DFT results

Calculations on V2O5 (Pnma, No. 62) with HSE06 yield a theoretical least direct gap of 3.72 eV. In the lab, V2O5 (Pmmn) shows a smallest direct gap of 2.3 eV (powder, diffuse reflectance).

Calculations on Al2Ag2TeSe3 (C2, No. 5) with r2SCAN+rVV10 yield a formation energy of -0.62 eV/atom.

Calculations on LiPd6Te (I4/mmm) with phonons alone in r2SCAN, at 300 K yield a mean free path of electrons at 300 K in r2SCAN of 12.2 nm.

With r2SCAN, we obtain for Ti3NiZn2 (P4mm) a root-mean-square Fermi velocity of 2.30 10⁵ m/s, a plasma frequency along a of 2.67 eV, a plasma frequency along b of 2.67 eV and a plasma frequency along c of 1.08 eV.

With PBEsol, we obtain for V12Ge3Sb (Pmmm, No. 47) a magnetic moment of 0.00 μB/atom.

With r2SCAN+rVV10, we obtain for W4Sr7O19 (C2/m, No. 12) a bulk modulus of 120 GPa.

Calculations on NOF (P212121, No. 19) with rev-vdW-DF2 yield a density of 1.82 g/cm³ and an energy above competing phases of -29 meV/atom. Measurements on NOF (solid) find a density of 1.719 g/cm³.

Calculations on Pd3Li4 (I4/mmm, No. 139) with r2SCAN yield a ratio of the second-greatest to the greatest of the three principal plasma energies of 1, a share of sunlight that a flat surface absorbs of 31 %, a plasmonic quality −ε1/ε2 at 1064 nm of 2.38, a reflectance at 1064 nm of 86 % and a contrast of the reflectance between polarisations at 1064 nm of 0 points.

Calculations on Sc4SiS2 (R-3m, No. 166) with r2SCAN yield a density of 3.23 g/cm³, an energy above competing phases of 164 meV/atom, a cohesive energy of 5.17 eV/atom and a states at Fermi level of 0.43 per eV per atom.

Calculations on V3Sc2O8 (C2/m, No. 12) with r2SCAN yield a bulk modulus of 189 GPa.

With r2SCAN+rVV10, we obtain for the (100) surface of chalcopyrite ZnGeP2 (I-42d) a surface energy of 1.13 J/m2.

With r2SCAN, we obtain for Ho5S7 (C2/m) a density of 6.49 g/cm³, an energy above competing phases of 3 meV/atom and a states at Fermi level of 0.11 per eV per atom.